{"compound": "TiV2Ru", "space_group": "F-43m", "system": "at 6 GPa", "method": "HISS", "calculated band-gap energy [eV]": 0.0}
{"compound": "HfPdCuIn", "space_group": "#216", "method": "r2SCAN-L", "volume per atom [A^3/atom]": 17}
{"compound": "Tl3IBr2", "space_group": "#71", "method": "BEEF-vdW", "volume per atom [A^3/atom]": 43}
{"compound": "ordered Hf0.75Zr0.25Se2", "space_group": "#164", "method": "GGA-PBEsol", "remark": "doubtful: it includes the strain energy of another functional's geometry", "ΔEf [eV atom⁻¹]": -1.3}
{"compound": "Sr2ZnTe2F2", "space_group": "#115", "system": "+3.6% biaxial strain in the (100) plane", "method": "r²SCAN", "volume per atom [A^3/atom]": 25}
{"compound": "δ-AuSn", "system": "+0.5% uniaxial strain along [0001]", "method": "MS2", "volume per atom [A^3/atom]": 22, "expt.": "unstrained AuSn (P63/mmc): volume = 22.35 Å³/atom (diffraction)"}
{"compound": "Sn2TeS6", "space_group": "#162", "method": "HSE06+D3(BJ)", "incompressibility [GPa]": 40}
{"compound": "Ba3Zn2", "space_group": "#164", "method": "GGA-PBEsol", "softest optical mode frequency at q = 0 (negative if unstable) [1/cm]": 49.13}
{"compound": "L12 ZrPt3", "space_group": "#221", "method": "GGA-PBEsol", "remark": "without LO-TO splitting", "highest-frequency Γ mode without LO–TO splitting [1/cm]": 177}
{"compound": "TaNb5Te6", "space_group": "P-62m", "method": "GGA-PBEsol", "electronic DOS in a window of about ±0.4 eV centered on the Fermi energy [states/eV per atom]": 0.687, "modulus of rigidity (Hill average) [GPa]": 70.77, "E_VRH [GPa]": 180.6, "maximum phonon frequency at Γ (simulation cell) [1/cm]": 238.5, "alloy formation enthalpy from the P-6m2 parent compounds NbTe and TaTe [meV/atom]": -2.919, "VRH Poisson's ratio": 0.276}
{"compound": "CuAuSn", "space_group": "#166", "system": "on the lattice of CuInSn", "method": "GGA-PBEsol", "calculated band-gap energy [eV]": 0.0}
{"compound": "CuHgInTe3", "space_group": "#8", "method": "r²SCAN", "remark": "without LO-TO splitting", "highest-frequency Γ mode without LO–TO splitting [1/cm]": 174}
{"compound": "Nb5Mo", "space_group": "Cmmm", "system": "-1.2% uniaxial strain along [010]", "method": "HSE06", "remark": "doubtful: differences from other cells or methods may come from unequal k-meshes, smearings or other settings", "softest optical mode frequency at q = 0 (negative if unstable) [1/cm]": 118.8}
{"compound": "InAl3P3As", "space_group": "#25", "system": "on the lattice of GaAl3P3As", "method": "BEEF-vdW", "calculated band-gap energy [eV]": 1.5}
{"compound": "In2Al2N3As", "space_group": "Cmm2", "system": "at 3 GPa", "method": "PET-OMat-S (machine-learned potential)", "softest optical mode frequency at q = 0 (negative if unstable) [1/cm]": 82.64}
{"compound": "Nb2Ni", "space_group": "I4/mcm", "method": "HSE06", "incompressibility [GPa]": 209}
{"compound": "1T-palladium disulfide", "method": "SCAN+rVV10", "volume per atom [A^3/atom]": 18, "expt.": "PdS2 (Pbca): volume = 18.99 Å³/atom (diffraction)"}
{"compound": "Al2S2Se", "space_group": "#44", "system": "on the lattice of Ga2S2Se", "method": "r²SCAN", "mean nearest-neighbour (NN) spacing [Å]": 2.301, "average Al-site bond length (4 nearest neighbors) [Å]": 2.302}
{"compound": "dicopper trioxide", "space_group": "#43", "system": "on the lattice of Ag2O3", "method": "HSE06", "calculated band-gap energy [eV]": 1.1}
{"compound": "MgZn4Te5", "space_group": "I-4m2", "method": "PBE0-1/3+SOC", "remark": "without LO-TO splitting", "highest-frequency Γ mode without LO–TO splitting [1/cm]": 300}
{"compound": "Nb2Mn3Si", "space_group": "R-3m", "method": "MACE-MPA-0 (machine-learned potential)", "remark": "without LO-TO splitting", "highest-frequency Γ mode without LO–TO splitting [1/cm]": 321}
{"compound": "W4S5Se3", "space_group": "Pm", "method": "rVV10", "mass per unit volume [g/cm^3]": 7.784, "mean nearest-neighbour (NN) spacing [Å]": 2.479, "lattice parameter a [Å]": 5.929, "unit-cell edge length b [Å]": 3.288, "c-axis lattice parameter [Å]": 12.40, "β (conventional cell) [degrees]": 90.40}
{"compound": "Ba4CdTe5", "space_group": "#139", "method": "r²SCAN", "volume per atom [A^3/atom]": 41}
{"compound": "CaAl2Cu4", "space_group": "#139", "method": "LDA", "ΔEf [eV atom⁻¹]": -0.3}